Calculated properties

We ran MACE-MPA-0 (machine-learned potential) on rhombohedral Al3Te2 (R-3m) and found that its G_Hill is 22.02 GPa, its modulus of elasticity (Hill average) is 56.14 GPa, its second-order elastic constant C11 is 71.23 GPa, its second-order elastic constant C12 is 19.86 GPa, its second-order elastic constant C13 is 29.44 GPa and its second-order elastic constant C33 is 74.97 GPa. We ran MACE-MPA-0 (machine-learned potential) on Cd3WN4 (I-42m) and found that its cell volume per atom is 15.8 Å³/atom. We ran WC on trigonal SrY2S3 (P-3m1) (P3m1 site ordering, fraction of unlike pairs = 33%) (remark: doubtful: it includes the strain energy of another functional's geometry) and found that its formation enthalpy is -2.28 eV atom⁻¹. We ran GFN1-xTB (tight binding) on cubic Cu7Ag (Fm-3m) (in the Pd7Ag lattice) and found that its polycrystalline longitudinal sound velocity is 2.981 km/s, its transverse elastic wave velocity in the polycrystal is 1.315 km/s and its θD from elastic constants is 174.6 K. When monoclinic C5H8N4O4 (Cc) is calculated with rVV10, the effective mass of electrons is 4.30 m₀. We ran GGA-PBEsol on monoclinic BiS2 (C2/c) and found that its formation enthalpy is -0.24 eV atom⁻¹. When Cs4CdZnGe2 (C2/m) (+3% biaxial strain in the (001) plane) is calculated with HSE06, the computed band-gap energy is 0.77 eV. We ran GGA-PBEsol on hexagonal FeIrAs (P-62m) (in the FeCoAs lattice) and found that its computed band-gap energy is 0.00 eV. We ran PBEsol+DMFT on trigonal Sn2MoSe2Te4 (P3m1) and found that its highest long-lived on-site d-electron moment in the paramagnetic (PM) phase is 0.016 μ_B, its largest unscreened (instantaneous) d-shell local moment is 1.839 μ_B and its quasiparticle mass renormalization is 1.015. We ran r²SCAN+D3(BJ) on monoclinic GeCl3F3Si (C2/m) and found that its ⟨dNN⟩ (Ge site, 3-fold coordination) is 1.718 Å. Experimentally, unstrained SrAlGeH (P3m1) has a highest zone-centre phonon of 1250 cm⁻¹ (powder, infrared and inelastic neutron scattering). When trigonal SrAlGeH (P3m1) (under biaxial strain of +1% in the (10-10) plane) is calculated with GGA-PBEsol (remark: without LO-TO splitting), the highest Γ-point phonon frequency is 1207 cm⁻¹. We ran LDA on MnAu6Ag2 (C2/m) (+2.4% biaxial strain in the (100) plane, other dimensions held) and found that its magnetization M is 0.48 Bohr magnetons per atom. Experimentally, Co2FeSi (L2_1 full Heusler, Fm-3m) has an ordered moment of 2.6 μB (for Fe, 300 K, XMCD at L2). When Co2FeSi (P4/mmm) is calculated with PBEsol+SOC, the DOS near EF (about ±0.4 eV) is 0.703 states/eV per atom, the largest single-site spin moment (m_max) is 2.662 μ_B, the magnitude of the largest atomic orbital magnetic moment is 0.052 μ_B and the total-energy difference E − E(ordered Fm-3m) is 55.51 meV atom⁻¹. When orthorhombic MgMoMn2B4 (Pmmm) is calculated with PBEsol+DMFT, the highest long-lived on-site d-electron moment in the paramagnetic (PM) phase is 0.737 μ_B, the largest unscreened (instantaneous) d-shell local moment is 2.039 μ_B and the quasiparticle mass renormalization is 1.756. We ran GGA-PBEsol on monoclinic Fe3Co (P2/m) and found that its DOS near EF (about ±0.2 eV) is 0.702 states/eV per atom, its ⟨vF⟩ is 3.520 10⁵ m/s, its spin polarization ratio near the Fermi energy is -2.99 % and its largest single-site spin moment (m_max) is 2.470 μ_B. We ran G0W0+BSE on cubic KMnCl3 (under biaxial strain of -2% in the (111) plane) and found that its EB of the lowest-lying direct exciton is 1.152 eV, its E_opt (first bright exciton) is 5.636 eV and its 589 nm refractive index with excitonic contributions included is 1.719.